First-principles data

Crystal; Space group; Case; Functional; Remark; Highest-frequency Γ mode without LO–TO splitting [1/cm]; expt.
Ga2Al2NP3; Pm; -; PET-OMAD-S (machine-learned potential); without LO-TO splitting; 569; -
MnCl2; P-3m1; -; rev-vdW-DF2; "not the ground state; without LO-TO splitting"; 247; MnCl2 (R-3m): highest zone-centre phonon 234.5 cm⁻¹ (298 K, A1g mode, Raman)
CdZnSSe; Pmm2; -; r2SCAN meta-GGA; without LO-TO splitting; 269; -
RuSe2; Pa-3; -; DFT (PBE); without LO-TO splitting; 267; -
ordered Ge0.75Si0.25O2; R-3; -1.2% (0001) biaxial strain; DFT (PBEsol); without LO-TO splitting; 756; -
GeSi7C8; P3m1; -; GFN1-xTB (tight binding); without LO-TO splitting; 782; -
Y2ScBN4; Pmm2; -; PET-OMat-S (machine-learned potential); without LO-TO splitting; 991; -
Fe2CoPd; I4/mmm; -; PET-OMat-S (machine-learned potential); without LO-TO splitting; 249; -
AlN; -; -; DFT (PBEsol); without LO-TO splitting; 712; AlN (F-43m): highest zone-centre phonon 646 cm⁻¹ (film, infrared spectroscopic ellipsometry)
HfSiC2; P3m1; -0.5% (11-20) biaxial strain; DFT (PBE); without LO-TO splitting; 846; -
rock-salt TiN; Fm-3m; +5.4% shear strain between [110] and [001]; DFT (PBE); without LO-TO splitting; 512; -
SmRh2InBi; I4mm; -; PET-OMat-S (machine-learned potential); without LO-TO splitting; 219; -
MnP-type NiSi; -; -; r2SCAN meta-GGA; without LO-TO splitting; 413; NiSi (Pnma): highest zone-centre phonon 398 cm⁻¹ (film, Raman scattering at room temperature)
Ru2NbN2; R3m; -; PET-OMAD-S (machine-learned potential); "doubtful: the cell's symmetry or starting geometry may have kept it from a lower structure; without LO-TO splitting"; 484; -
IrPtGeSi; Pm; -; MACE-MPA-0 (machine-learned potential); without LO-TO splitting; 368; -
ordered Hf0.5Zr0.5O2; P-4m2; -; PET-OMAD-S (machine-learned potential); without LO-TO splitting; 638; -
CSi3; P3m1; -; DFT-LDA; without LO-TO splitting; 724; -
ordered AlTe0.5Se0.5; R3m; -; PET-OMAD-S+D3(BJ) (machine-learned potential); without LO-TO splitting; 442; -
ordered Si0.5Ge0.5; Pmma; -; rSCAN; without LO-TO splitting; 487; Si0.5Ge0.5 (diamond-type random alloy, Fd-3m): highest zone-centre phonon 490 cm⁻¹ (film, 300 K, Raman scattering)
rocksalt AgCl; -; -; PET-OMAD-S (machine-learned potential); without LO-TO splitting; 117; highest zone-centre phonon 105 cm⁻¹ (290 K, far-infrared reflection)
ScTl3C3; P63/mmc; -; DFT (PBE); without LO-TO splitting; 524; -
HgSnSe2; R-3m; -; PET-OMat-S (machine-learned potential); without LO-TO splitting; 123; -
ordered Cd0.5Zn0.5O; R3m; uniaxially strained by +3% along [0001], zero transverse strain; DFT (PBE); without LO-TO splitting; 487; -
SrCaSn2O6; P4/mmm; -; SevenNet-0 (machine-learned potential); without LO-TO splitting; 746; -
W5Nb; Cmmm; -; MACE-MPA-0 (machine-learned potential); without LO-TO splitting; 220; -
H4MgZnO4; C2/m; uniaxial strain ε = +0.75% along [010]; PBE+D3(BJ); without LO-TO splitting; 3706; -
GeSiC2; P3m1; +2% biaxial strain in the (0001) plane, other dimensions held; DFT (PBEsol); without LO-TO splitting; 832; -
Hg4SSeTe2; Cm; -; PET-MAD-S 1.6 (machine-learned potential); without LO-TO splitting; 239; -
BAs; -; sheet; DFT (PBE); without LO-TO splitting; 818; -
InGaAsSb; R3m; at 4 GPa; PET-OMat-S (machine-learned potential); without LO-TO splitting; 252; -
GeSSe; P3m1; -; PET-MAD-S 1.6+D3(BJ) (machine-learned potential); without LO-TO splitting; 364; -
Sr2PbHfO6; P4/mmm; -; MACE-MPA-0 (machine-learned potential); without LO-TO splitting; 714; -